BaCu9Si4 (I4/mcm): calculated and measured properties

### Volume
| source | value | notes |
|---|---|---|
| DFT (r2SCAN) | 13.83 Å³/atom | calculated |
| expt. | 14.08 Å³/atom | diffraction |